[PET-OMat-S (machine-learned potential)] Ge1 Ni1 Pt1 Si1 [Pmc21, No. 26] (remark: without LO-TO splitting): maximum zone-center phonon frequency (no LO-TO splitting) = 370 cm-1
[SevenNet-0 (machine-learned potential)] Ag5 In3 O4 [Pm, No. 6] (remark: without LO-TO splitting): maximum zone-center phonon frequency (no LO-TO splitting) = 486 cm-1
[SevenNet-0 (machine-learned potential)] ZrNCl (zirconium nitride chloride), two-dimensional crystal, +0.75% in-plane uniaxial strain perpendicular to the shortest lattice vector (remark: without LO-TO splitting): maximum zone-center phonon frequency (no LO-TO splitting) = 530 cm-1
[DFT-PBEsol] Al1 La2 O6 Sc1 [I4/m, No. 87] (remark: without LO-TO splitting): maximum zone-center phonon frequency (no LO-TO splitting) = 737 cm-1
[PBE+D3(BJ)] Al2O3 (alumina) [R-3, No. 148], -1% uniaxial strain parallel to [0001] (remark: without LO-TO splitting): maximum zone-center phonon frequency (no LO-TO splitting) = 736 cm-1 [experiment: unstrained Al2O3 (corundum, R-3c): highest zone-centre phonon 751 cm⁻¹ (ceramic, Raman backscattering)]
[PET-OMat-S+D3(BJ) (machine-learned potential)] ordered In0.25Ga0.75Sb [P-4m2, No. 115] (remark: without LO-TO splitting): maximum zone-center phonon frequency (no LO-TO splitting) = 218 cm-1
[rVV10] Cr1 Nb1 S4 [P-6m2, No. 187], 6 GPa (remark: doubtful; without LO-TO splitting): maximum zone-center phonon frequency (no LO-TO splitting) = 450 cm-1
[DFT-PBEsol] Mo2 Nb1 [P-3m1, No. 164] (remark: without LO-TO splitting): maximum zone-center phonon frequency (no LO-TO splitting) = 240 cm-1
[GFN1-xTB (tight binding)] Ga4 N3 P1 [P-43m, No. 215] (remark: without LO-TO splitting): maximum zone-center phonon frequency (no LO-TO splitting) = 409 cm-1
[PET-OMat-S (machine-learned potential)] Ge5 Si7 [P3m1, No. 156] (remark: without LO-TO splitting): maximum zone-center phonon frequency (no LO-TO splitting) = 477 cm-1
[EAM (force field)] FePt2Ni5 [P4/mmm] (remark: without LO-TO splitting): maximum zone-center phonon frequency (no LO-TO splitting) = 284 cm-1
[rigid-ion Morse (force field)] Sr3ZrSn2O9 [Cmmm] (remark: without LO-TO splitting): maximum zone-center phonon frequency (no LO-TO splitting) = 933 cm-1
[PET-OMat-S (machine-learned potential)] Cu1 Ni1 Si2 [Pmn21, No. 31] (remark: without LO-TO splitting): maximum zone-center phonon frequency (no LO-TO splitting) = 354 cm-1
[PBE+D3(BJ)] As1 Mg1 Na1 [P4/nmm, No. 129], ε_biax = +2.4% in the (001) plane (remark: without LO-TO splitting): maximum zone-center phonon frequency (no LO-TO splitting) = 324 cm-1
[DFT-PBEsol] InAl2AsSb2 [Cm] (remark: without LO-TO splitting): maximum zone-center phonon frequency (no LO-TO splitting) = 336 cm-1
[PET-OMat-S (machine-learned potential)] Ag1 Al3 [P4/mmm, No. 123] (remark: without LO-TO splitting): maximum zone-center phonon frequency (no LO-TO splitting) = 294 cm-1